First-principles data

Na2PdClBr3 (Amm2) by evGW@r2SCAN → calculated E_gap 3.86 eV
YLu3Sb2S2 (Cm) by HSE → calculated E_gap 0.00 eV
Lu2HfO5 (No. 15) by HSE → calculated E_gap 6.24 eV
NbIrPb (F-43m) by WC → calculated E_gap 0.73 eV
AlB2-type ZrB2 (P6/mmm) by N12-SX → calculated E_gap 0.00 eV
Ti4CP2N (No. 164) by HSEsol → calculated E_gap 0.00 eV
Bi2S2Te (No. 12), [100] axis strained by +1.5%, remaining dimensions unchanged by HSE06+D3(BJ) → calculated E_gap 1.59 eV
Mg3VO4 (No. 13) by GW (G0W0@r2SCAN) → calculated E_gap 3.27 eV
BeNa2SiSe4 (No. 82) by HSE → calculated E_gap 3.69 eV
SnPtS2Se2 (C2/m) by GW (G0W0@HSE06) → calculated E_gap 1.41 eV
In3AlAs3P (No. 160) by HSE → calculated E_gap 0.95 eV
rhombohedral Al4C3 by evGW0@r2SCAN → calculated E_gap 2.13 eV; vs experimental value: band gap 2.3 eV (single crystal, optical absorption)